First-principles data

Sc3NiAl5 [P-62m]; r2SCAN meta-GGA; volume-specific absorption cross-section σ$_{abs}$/V of a small sphere in H₂O (400–700 nm): 16 μm²/μm³; volume-specific absorption cross-section σ$_{abs}$/V of a small sphere in H₂O (700–1350 nm): 4.8 μm²/μm³
Ta$_{6}$NbAl [Pm$\bar{3}$]; r2SCAN meta-GGA (remark: metallic, and in good metals electrons carry most of the heat); K/G: 2.63; longitudinal acoustic velocity: 4.54 km/s; transverse elastic wave velocity v$_{t}$: 2.28 km/s; Debye-averaged speed of sound: 2.56 km/s; Debye temperature θ$_{D}$: 291 K; κ$_{ph}$,min: 0.74 W/(m K)
KSn(SO$_{4}$)F [P$\bar{1}$]; r2SCAN+SOC; magnitude of the valence-band spin splitting: 0.00 meV; spin-splitting parameter α of the valence band: 0.00 eV Å; spin splitting Δ$_{CB}$: 0.00 meV; k-linear conduction-band spin-splitting coefficient: 0.00 eV Å
Tl$_{2}$AgGdI$_{6}$ [P$\bar{3}$]; r2SCAN+rVV10; valence-band effective DOS at 300 K: 1e+20 per cm³; spacing between the uppermost valence band and the next one of like spin: 0.13 eV; separation of the valence-band edges of the two spin channels: 0.03 eV
Sr2SF2 [P-3m1]; r2SCAN meta-GGA; formation energy per atom: -3.5 eV/atom
La2Fe3B5 [C2]; r2SCAN meta-GGA; La 5d electron count per atom (filled states): 2.2; centroid of the occupied La 5d PDOS (E$_{F}$ = 0): -2.90 eV; La 4f electron count per atom (filled states): 0.2; centroid of the occupied La 4f PDOS (E$_{F}$ = 0): -2.15 eV; Fe 3d electron count per atom (filled states): 6.8; centroid of the occupied Fe 3d PDOS (E$_{F}$ = 0): -2.45 eV
Pd$_{8}$GaBi$_{2}$ [C2/m]; r2SCAN meta-GGA; shortest Pd–Ga bond length: 2.57 Å; shortest Pd–Bi bond length: 2.72 Å
Sr$_{2}$MgWO$_{6}$ (strontium magnesium tungstate) [P2$_{1}$/c]; r2SCAN meta-GGA; calculated minimum direct band gap with spin-orbit coupling: 3.43 eV [measured: Sr2MgWO6 (I4/m): optical gap = 3.6 eV (at room temperature, from the onset of optical absorption)]